Computed values

Compound; Space group; System; Method; Remark; Result; measured
wurtzite-derived Zn2SbN3; -; -; DD-RSH-CAM with spin-orbit coupling; -; calculated band gap 1.76 eV; Zn2SbN3 (alloy, P63mc): band gap 1.55 eV (film, 4.25 K, near-band-edge photoluminescence)
In1 Te1; P6_3/mmc; -; the study of doping limits (r2SCAN+rVV10, against HSE06's band edges); -; p-type dopability limit above the valence band edge -0.62 eV; -
Cu3Se2; P-421m; (102) surface; DFT (r2SCAN); -; work function Φ 5.17 eV; -
stannite-type Cu2ZnSiTe4; -; -; DFT (r2SCAN); -; surface energy of the most stable (001) termination 0.328 J/m²; -
Mg1 Sr1; Pm-3m; -; r2SCAN+rVV10; -; incompressibility 21 GPa; -
Co3 Ru4; R-3m; -; DFT (r2SCAN); the magnetic order is undecided; "largest local moment 1.97 μB; Js 0.16 T; magnitude of the spin polarization at the Fermi level 7 %; energy of the lowest non-ferromagnetic order relative to the ferromagnetic state -36 meV per magnetic atom"; -
Cu9 K1 Si4; I4/mcm; -; DFT (r2SCAN); -; "ρ 6.34 g/cc; energy relative to the most stable decomposition products -11 meV/atom; atomisation energy per atom 3.99 eV/atom; electronic DOS g(EF) 0.16 per eV per atom"; -
(100)-oriented Mn3Al2Si3O12 garnet surface; -; -; r2SCAN+U; may be polar; surface energy γ 1.67 J/m²; -